cubic NaAg2RhF6 (sodium silver rhodium fluoride) [Fm-3m] by r2SCAN meta-GGA -> ρ_calc 5.57 g/cm^3, cohesive energy of the solid 3.52 eV/atom
orthorhombic TmAlF6 (thulium aluminum fluoride) [Imma] by DFT (PBE) (remark: 4f moments left out) -> net magnetic moment μ 0.00 Bohr magnetons per atom
hexagonal Th3NbSn2Ge3 (thorium niobium tin germanide) [P6_3/mcm] by r2SCAN meta-GGA -> net magnetic moment μ 0.00 Bohr magnetons per atom
cubic Sc-Ru-Ga compound ScRu2Ga [Fm-3m] by DFT (PBE) -> ρ_calc 8.69 g/cm^3, E_hull (compound itself excluded from the hull) 14 meV/atom, cohesive energy of the solid 5.47 eV/atom, D(E_F) 1.25 per eV per atom
CsMnCrBr6 [P63/mmc] by r2SCAN meta-GGA -> ρ_calc 4.22 g/cm^3, E_hull (compound itself excluded from the hull) 232 meV/atom, cohesive energy of the solid 2.86 eV/atom
tetragonal AgHgSbSe4 [I-4] by r²SCAN+rVV10 -> formation energy per atom -0.15 eV/atom
orthorhombic Zn2NBr [Pna2_1] by r²SCAN+rVV10 -> cell volume per atom 17.6 Å³ per atom
rhombohedral NaMnVO4 (sodium manganese vanadium oxide) [R-3] by r²SCAN+U -> net magnetic moment μ 0.00 Bohr magnetons per atom
CdScInS4 [Imma] by DD-r²SCANH with spin-orbit coupling -> DD-r2SCANH minimum direct gap minus fundamental gap 0.00 eV
hexagonal KLi2Be3P3 (potassium lithium beryllium phosphide) [P6_3/mmc] by r²SCAN+rVV10 -> shear modulus μ 44 GPa, E 104 GPa
Pb2(C2O4)Cl2 [C2/m] by HSE06 hybrid DFT -> net magnetic moment μ 0.00 Bohr magnetons per atom
příbramite (copper antimony diselenide) [Pnma] by HSEsol -> formation energy per atom -0.21 eV/atom [experimental value: formation enthalpy -98.5 kJ/mol (298 K, EMF)]
WC-type tantalum(III) nitride, NSP calculation by r2SCAN meta-GGA -> bulk modulus K 361 GPa [experimental value: TaN (P-6m2): bulk modulus 351 GPa (powder, in situ high-pressure X-ray diffraction)]
Li2MgCl4 [I-42m] by r²SCAN+rVV10 -> cell volume per atom 23.0 Å³ per atom
AlSb3O8 [C2] by r²SCANh -> formation energy per atom -1.75 eV/atom
tetragonal CsCu3O4 (cesium copper oxide) [P4/mmm] by r2SCAN meta-GGA -> largest atomic magnetic moment 0.53 μB, saturation magnetic polarisation J_s 0.00 T, min(E_non-FM) − E_FM -97 meV per magnetic atom